thallium lead sulfide (Tl2PbS2) (space group R-3m, #166) by optB86b-vdW => computed band gap 0.24 eV
gallium thorium nitride (GaThN) (space group Cmcm, #63) by r2SCAN => computed band gap 0.00 eV
magnesium tin arsenide (Mg2SnAs2) (space group P-3m1, #164) by HSE06 => computed band gap 0.37 eV
Rb2NaP (space group Cmcm) by HSE06 => computed band gap 0.76 eV
nickel zinc arsenide (NiZnAs) (space group F-43m, #216) by r2SCAN => computed band gap 0.00 eV
Tl2Te2Se (space group Pnma, #62) by G0W0 with spin-orbit coupling => computed band gap 0.98 eV
barium nickel titanium oxide (Ba2NiTiO5) (space group P63/mmc, #194) by r2SCAN+rVV10 => computed band gap 0.69 eV
Pb2SBr2 (space group P-3m1) by HSE06 => computed band gap 2.07 eV
RbNH2SO3 (space group Pbca, #61) by HSE06 => computed band gap 7.19 eV
zinc dihydroxide (space group P21, #4) by HSE06 => computed band gap 4.21 eV
TlCuThTe3 (space group Cmcm) by r2SCAN+rVV10 => computed band gap 1.36 eV
mercury cadmium bromide (HgCd2Br6) (space group P-31m, #162) by DD-r2SCANH with spin-orbit coupling => computed band gap 3.93 eV
lithium cadmium oxide (Li5CdO3) (space group P2/m, #10) by HSE06 => computed band gap 1.25 eV
Sr3BiN (space group Pm-3m) by HSE06 => computed band gap 0.92 eV; vs observed: band gap 0.89 eV (powder, diffuse reflectance)
NaSrSCl (space group P4/mmm, #123) by HSE06 => computed band gap 4.04 eV
LiMoN2H3 (space group P-6m2, #187) by HSE06 => computed band gap 2.38 eV